Computed values

HSE06 hybrid DFT run on ilmenite-type zinc metastannate (#148) finished: computed electronic band gap = 3.36 eV [measured: optical gap = 3.7 eV (at an unstated temperature, by optical absorption)]
HSE06 hybrid DFT run on C22H15Cl2O6P (#1) finished: computed electronic band gap = 4.61 eV
r2SCAN meta-GGA run on titanium aluminide (#62) finished: computed electronic band gap = 0.00 eV [measured: TiAl (phase not stated): band gap = 0 eV (metallic, no gap)]
HSE06 hybrid DFT run on CuMnTeSe (#160) finished: computed electronic band gap = 0.00 eV